{"formula": "ScNi3", "sg": "P63/mmc", "xc": "r²SCAN", "largest site-resolved magnetic moment [μB]": 0.27, "saturation magnetization [T]": 0.13, "absolute DOS spin polarization at EF [%]": 74}
{"formula": "SmFe2B2", "sg": "Fddd", "xc": "r²SCAN", "remark": "4f moments left out", "largest site-resolved magnetic moment [μB]": 1.45, "saturation magnetization [T]": 0.00, "absolute DOS spin polarization at EF [%]": 0.0, "energy of the lowest non-ferromagnetic order relative to the ferromagnetic state [meV per magnetic atom]": -31}
{"formula": "CaRuF6", "sg": "R-3", "xc": "r²SCAN", "remark": "the magnetic order is undecided", "largest site-resolved magnetic moment [μB]": 1.19, "saturation magnetization [T]": 0.19, "energy of the lowest non-ferromagnetic order relative to the ferromagnetic state [meV per magnetic atom]": 0.0}
{"formula": "Cs4NaGdO4", "sg": "P21212", "xc": "r²SCAN", "remark": "the magnetic order is undecided", "largest site-resolved magnetic moment [μB]": 6.80, "saturation magnetization [T]": 0.32, "energy of the lowest non-ferromagnetic order relative to the ferromagnetic state [meV per magnetic atom]": 0.0}
{"formula": "TlAcThN2", "sg": "I4mm", "xc": "r²SCAN", "largest site-resolved magnetic moment [μB]": 0.23, "saturation magnetization [T]": 0.00, "absolute DOS spin polarization at EF [%]": 0.0, "energy of the lowest non-ferromagnetic order relative to the ferromagnetic state [meV per magnetic atom]": -14}
{"formula": "Gd3Lu2Pt2Pb", "sg": "I-42m", "xc": "r²SCAN", "remark": "the magnetic order is undecided", "largest site-resolved magnetic moment [μB]": 7.20, "saturation magnetization [T]": 1.30, "absolute DOS spin polarization at EF [%]": 1, "energy of the lowest non-ferromagnetic order relative to the ferromagnetic state [meV per magnetic atom]": 0.0}
{"formula": "WTc2As", "sg": "Fm-3m", "xc": "r2SCAN+rVV10", "largest site-resolved magnetic moment [μB]": 0.38, "saturation magnetization [T]": 0.13, "absolute DOS spin polarization at EF [%]": 54, "energy of the lowest non-ferromagnetic order relative to the ferromagnetic state [meV per magnetic atom]": 17.2}
{"formula": "Mn3InC", "sg": "Pm-3m", "xc": "GGA-PBEsol", "largest site-resolved magnetic moment [μB]": 1.28, "saturation magnetization [T]": 0.86, "absolute DOS spin polarization at EF [%]": 38, "energy of the lowest non-ferromagnetic order relative to the ferromagnetic state [meV per magnetic atom]": 12}
{"formula": "Eu2Pd4As3", "sg": "I-4m2", "xc": "r²SCAN", "remark": "the magnetic order is undecided", "largest site-resolved magnetic moment [μB]": 6.75, "saturation magnetization [T]": 0.87, "absolute DOS spin polarization at EF [%]": 51, "energy of the lowest non-ferromagnetic order relative to the ferromagnetic state [meV per magnetic atom]": 1}
{"formula": "Ir2ZrGa", "sg": "Fm-3m", "xc": "r²SCAN", "largest site-resolved magnetic moment [μB]": 0.49, "saturation magnetization [T]": 0.18, "absolute DOS spin polarization at EF [%]": 86, "energy of the lowest non-ferromagnetic order relative to the ferromagnetic state [meV per magnetic atom]": 22.7}
{"formula": "Mn3SnC", "sg": "Pm-3m", "xc": "r²SCAN", "largest site-resolved magnetic moment [μB]": 3.04, "saturation magnetization [T]": 0.00, "absolute DOS spin polarization at EF [%]": 0.0, "energy of the lowest non-ferromagnetic order relative to the ferromagnetic state [meV per magnetic atom]": -86, "expt.": "ordered moment 2.4 μB (cubic antiperovskite, powder, for Mn, neutron diffraction), saturation moment per atom 0.42 μB (perovskite, ferromagnetic, per Mn atom)"}
{"formula": "UAl4", "sg": "Cmmm", "xc": "r²SCAN", "largest site-resolved magnetic moment [μB]": 2.27, "saturation magnetization [T]": 0.00, "absolute DOS spin polarization at EF [%]": 0.0, "energy of the lowest non-ferromagnetic order relative to the ferromagnetic state [meV per magnetic atom]": -119}